Computed values

compound	space group	system	functional	result	lab value
HfPt5	F-43m	at 10 GPa	GGA-PBE	lattice parameter a 7.302 angstrom; density ρ 19.69 g/cc; mean nearest-neighbour distance 2.725 angstrom; first-shell ⟨d⟩ at the Pt site 2.773 angstrom	-
Ni₃In₂S₂	R3̄m, rhombohedral	-	GGA-PBE	lattice parameter a 5.433 angstrom; cell length c 13.64 angstrom; density ρ 6.712 g/cc; mean nearest-neighbour distance 2.332 angstrom; minimum distance from S to its nearest neighbors 2.169 angstrom; longest S bond length in the first coordination shell 2.169 angstrom	a = 5.365, c = 13.541 Å (powder XRD)